Calculated properties

CaCoMnGe2 (I-4m2) was studied in DFT (PBEsol), where its a-axis length equals 3.926 angstrom, its c equals 10.50 angstrom, its crystal density equals 6.141 g/cc, its mean nearest-neighbour distance equals 2.503 angstrom, its shortest bond length from Co to its first coordination sphere equals 2.362 angstrom and its d_max from Co to its first coordination shell equals 2.362 angstrom.
Within DFT (r2SCAN), Sr2CaS3 (P-3m1) is found to have an a-axis length of 4.195 angstrom, a c of 10.28 angstrom, a crystal density of 3.301 g/cc and a mean nearest-neighbour distance of 2.951 angstrom.
HgSnSe (P3m1) was studied in DFT (r2SCAN), where its a-axis length equals 4.261 angstrom, its c equals 5.529 angstrom, its crystal density equals 7.609 g/cc and its mean nearest-neighbour distance equals 2.930 angstrom.
Within DFT (r2SCAN), YAl3O6 (R3) (under uniaxial strain of +2.25% in the [0001] direction) is found to have an a-axis length of 5.003 angstrom, a c of 13.48 angstrom, a crystal density of 4.531 g/cc, a mean nearest-neighbour distance of 1.907 angstrom, a shortest bond length from Al to its first coordination sphere of 1.854 angstrom and a d_max from Al to its first coordination shell of 2.004 angstrom.
Within DFT (r2SCAN), MgSc2HfO6 (R-3) is found to have an a-axis length of 5.396 angstrom, a c of 14.37 angstrom, a crystal density of 5.344 g/cc and a mean nearest-neighbour distance of 2.061 angstrom.
HfPt2Ag (P4/mmm) was studied in DFT (r2SCAN), where its a-axis length equals 3.439 angstrom, its c equals 5.740 angstrom, its crystal density equals 16.55 g/cc and its mean nearest-neighbour distance equals 2.822 angstrom.
Hf2VPt (P4/mmm) was studied in DFT (r2SCAN), where its a-axis length equals 3.290 angstrom, its c equals 6.534 angstrom, its crystal density equals 14.16 g/cc and its mean nearest-neighbour distance equals 2.834 angstrom.
Ba2Lu2O5 (P4/mmm) (ε_biax = -1.5% in the (001) plane) was studied in DFT (r2SCAN), where its a-axis length equals 4.243 angstrom, its c equals 8.451 angstrom, its crystal density equals 7.691 g/cc, its mean nearest-neighbour distance equals 2.288 angstrom, its shortest bond length from Ba to its first coordination sphere equals 2.774 angstrom and its d_max from Ba to its first coordination shell equals 3.232 angstrom.
HgZn4SeTe4 (Cm) (+0.75% biaxial strain in the (001) plane) was studied in hybrid DFT (HSE06), where its a-axis length equals 22.75 angstrom, its length of lattice vector b equals 4.369 angstrom, its c equals 6.076 angstrom, its crystal density equals 6.003 g/cc, its mean nearest-neighbour distance equals 2.614 angstrom and its shortest bond length from Te to its first coordination sphere equals 2.652 angstrom.
Within r2SCAN+D3(BJ), orthorhombic CuTe (ε_biax = +1.5% in the (001) plane) is found to have an a-axis length of 3.253 angstrom, a length of lattice vector b of 4.034 angstrom, a c of 6.939 angstrom, a crystal density of 6.973 g/cc, a mean nearest-neighbour distance of 2.591 angstrom and a shortest bond length from Te to its first coordination sphere of 2.591 angstrom. Experiment gives CuTe (Pmmn) a = 3.149, b = 4.086, c = 6.946 Å (on the paper's own axes). Experiment gives unstrained CuTe (orthorhombic, Pmmn) a density of 7.09 g/cm³ (298 K).
ordered Al0.25In0.75Se2 (Cm) was studied in r2SCAN+D3(BJ), where its a-axis length equals 22.47 angstrom, its length of lattice vector b equals 3.835 angstrom, its c equals 7.155 angstrom, its crystal density equals 5.511 g/cc, its mean nearest-neighbour distance equals 2.515 angstrom and its β (conventional cell) equals 101.3 °.
Within DFT (r2SCAN), Ra2SeF2 (I4/mmm) is found to have an a-axis length of 4.322 angstrom, a c of 14.26 angstrom, a crystal density of 7.092 g/cc and a mean nearest-neighbour distance of 2.893 angstrom.